First-principles data

| Compound | Symmetry | System | Theory | Remark | Result | experiment |
|---|---|---|---|---|---|---|
| InGaSeTe | No. 164 | - | optB86b-vdW | - | formation enthalpy -0.35 eV per atom | - |
| AlB7N8 | Pmm2 | - | DFT-LDA | doubtful | harmonic average of the effective mass of holes over crystal directions 1.219 m₀ | - |
| InAlO₃ | No. 155 | - | HSEsol | - | computed smallest direct gap 4.165 eV | - |
| greenockite (CdS) | - | pressure: 3 GPa | GGA-PBE | doubtful | mean high-frequency relative permittivity 6.014; orientationally averaged refractive index in the long-wavelength limit 2.452 | CdS (P63mc) at ambient pressure: electronic permittivity = 5.38; CdS (greenockite, P63mc) at ambient pressure: refractive index = 2.506 (at 589 nm) |
| HfNbCSi | No. 160 | - | GGA-PBE | - | atomic volume 14.9 Å^3/atom | - |
| TiV₃Co₄Si₄ | No. 6 | -1.6% axial strain in the [100] direction | GGA-PBEsol | - | computed energy band gap 0.00 eV | - |
| NiAs-type NbS | - | - | r2SCAN meta-GGA | - | density of electronic states g(E) within roughly 0.2 eV on either side of the Fermi level 0.649 states/eV per atom; avg. Fermi velocity v_F 5.368 10⁵ m/s | - |
| cubic SnO₂ | No. 205 | +2% biaxial strain parallel to (111) | GGA-PBE | - | atomic volume 11.8 Å^3/atom | unstrained SnO2 (P42/mnm): volume = 11.91 Å³/atom (diffraction) |